First-principles data

Crystal  Space group  Functional  Result  expt.
NaBaBi  Pnma  HSE06+D3  volume per atom 34 Å^3/atom  NaBaBi (P-62m): volume 36.16 Å³/atom (diffraction)
KYCdTe3  P63mc  r2SCAN+rVV10  ρ 4.93 g/cm³; E_hull (compound itself excluded from the hull) 25 meV per atom; energy of cohesion 3.61 eV per atom  -
Rb2NaCuS2  Ibam  r2SCAN+rVV10  volume per atom 26 Å^3/atom  -
PdSi3P4  P-43m  r2SCAN+rVV10  magnetization M 0.0 μB per atom  -